DFT results

formula	symmetry	lab value	theory	result
HgLi₂SI₂	Cmc2₁, #36	-	r²SCAN+rVV10 shifted to the HSE06 gap	refractive index along the a axis at 589 nm 1.99; refractive index along the b axis at 589 nm 2.14; n (E ∥ c, λ = 589 nm) 2.21
CuYTeS	R3̄m, #166	-	r²SCAN shifted to the HSE06 gap	no(589 nm) 3.38; n (E ∥ c, λ = 589 nm) 3.28
Pd2As2O7	C2/c	-	r²SCAN shifted to the HSE06 gap	589 nm index of refraction with vibration direction nearly normal to (001) 2.11; refractive index along the b axis at 589 nm 2.12; index of refraction at 4° to the a-axis for a wavelength of 589 nm 2.34
3R-MoTe2	R3m	MoTe2 (2H, P63/mmc): refractive index 4.84 (at 1550 nm, in the basal plane, spectroscopic ellipsometry), refractive index 3.3 (at 1550 nm, along c, spectroscopic ellipsometry)	r²SCAN+rVV10 shifted to the HSE06 gap	no(589 nm) 5.09; n (E ∥ c, λ = 589 nm) 4.13
HfLa₂O₅	C2/c, #15	-	r²SCAN shifted to the HSE06 gap	589 nm index of refraction with vibration direction nearly normal to (001) 2.02; refractive index along the b axis at 589 nm 2.05; index of refraction at 5° to the a-axis for a wavelength of 589 nm 2.06
AgCoScF6	P-31c	-	r²SCAN+U shifted to the HSE06 gap	no(589 nm) 1.56; n (E ∥ c, λ = 589 nm) 1.52
Co3F8·2H2O	P-1	-	r²SCAN+U shifted to the HSE06 gap	index of refraction at 43° to the a-axis for a wavelength of 589 nm 1.66; RI at 589 nm (vibration direction 44° from b) 1.74; 589 nm index of refraction with vibration direction nearly normal to (001) 1.96
CsAgZnS2	Cmme	-	r²SCAN+rVV10 shifted to the HSE06 gap	refractive index along the a axis at 589 nm 2.37; refractive index along the b axis at 589 nm 2.21; n (E ∥ c, λ = 589 nm) 2.34
VCrKBr₆	P3̄1c, #163	-	r²SCAN+U+rVV10 shifted to the HSE06 gap	no(589 nm) 1.30; n (E ∥ c, λ = 589 nm) 1.83
AgGeF₅	C2/c, #15	-	r²SCAN shifted to the HSE06 gap	principal refractive index at 589 nm (axis inclined 7° to c) 1.50; refractive index along the b axis at 589 nm 1.51; refractive index at 589 nm nearly normal to the bc plane 1.52
IrTiLi₄O₆	C2, #5	-	r²SCAN shifted to the HSE06 gap	index of refraction at 35° to the a-axis for a wavelength of 589 nm 2.26; principal refractive index at 589 nm (axis inclined 20° to c) 1.97; RI at 589 nm (vibration direction 38° from b) 2.10
MoTi₂Ba₃O₉	C2/m, #12	-	r²SCAN+U shifted to the HSE06 gap	index of refraction at 36° to the a-axis for a wavelength of 589 nm 3.12; refractive index along the b axis at 589 nm 3.15; principal refractive index at 589 nm (axis inclined 36° to c) 3.39
ThLi₂Cl₈	C2/m, #12	-	r²SCAN+rVV10 shifted to the HSE06 gap	refractive index along the b axis at 589 nm 1.63; index of refraction at 9° to the a-axis for a wavelength of 589 nm 1.66; 589 nm index of refraction with vibration direction nearly normal to (001) 1.85
C14H20N2O3	C2	-	r²SCAN+rVV10 shifted to the HSE06 gap	refractive index at 589 nm nearly normal to the bc plane 1.61; refractive index along the b axis at 589 nm 1.78; principal refractive index at 589 nm (axis inclined 5° to c) 1.83
Co₂NiSrF₈	P2/m, #10	-	r²SCAN+U shifted to the HSE06 gap	index of refraction at 20° to the a-axis for a wavelength of 589 nm 1.51; principal refractive index at 589 nm (axis inclined 21° to c) 1.53; refractive index along the b axis at 589 nm 1.54
CuSrBaO₃	Imm2, #44	-	r²SCAN shifted to the HSE06 gap	refractive index along the a axis at 589 nm 1.92; refractive index along the b axis at 589 nm 2.99; n (E ∥ c, λ = 589 nm) 2.08
CeSe₂S	P2₁/m, #11	-	r²SCAN+rVV10 shifted to the HSE06 gap	refractive index at 589 nm nearly normal to the bc plane 3.21; principal refractive index at 589 nm (axis inclined 4° to c) 3.44; refractive index along the b axis at 589 nm 3.79
Bi₂YTl₃Se₆	C2/m, #12	-	r²SCAN shifted to the HSE06 gap+SOC	principal refractive index at 589 nm (axis inclined 30° to c) 4.48; refractive index along the b axis at 589 nm 4.68; index of refraction at 12° to the a-axis for a wavelength of 589 nm 4.88
CrBaCl₄	C2/m, #12	-	r²SCAN+U+rVV10 shifted to the HSE06 gap	index of refraction at 30° to the a-axis for a wavelength of 589 nm 1.68; refractive index along the b axis at 589 nm 1.75; principal refractive index at 589 nm (axis inclined 47° to c) 1.77
Zn₂SrRb₂O₄	C2/m, #12	-	r²SCAN shifted to the HSE06 gap	589 nm index of refraction with vibration direction nearly normal to (001) 1.80; index of refraction at 4° to the a-axis for a wavelength of 589 nm 1.85; refractive index along the b axis at 589 nm 1.86
TiTlNa₂Br₆	P1, #1	-	r²SCAN+U+rVV10 shifted to the HSE06 gap	index of refraction at 57° to the a-axis for a wavelength of 589 nm 1.98; principal refractive index at 589 nm (axis inclined 18° to c) 2.00; RI at 589 nm (vibration direction 26° from b) 2.01
Np₂Fr₂O₇	C2/m, #12	-	r²SCAN shifted to the HSE06 gap	refractive index along the b axis at 589 nm 1.89; refractive index at 589 nm normal to the ab plane 1.99; refractive index along the a axis at 589 nm 2.04
FeVO₄ (iron orthovanadate)	C2/m, #12	-	r²SCAN+U shifted to the HSE06 gap	principal refractive index at 589 nm (axis inclined 20° to c) 2.40; index of refraction at 46° to the a-axis for a wavelength of 589 nm 2.60; RI at 589 nm (vibration direction 28° from b) 2.61
Rb2SCl4	I4/mmm	-	r²SCAN+rVV10 shifted to the HSE06 gap	no(589 nm) 2.05; n (E ∥ c, λ = 589 nm) 1.57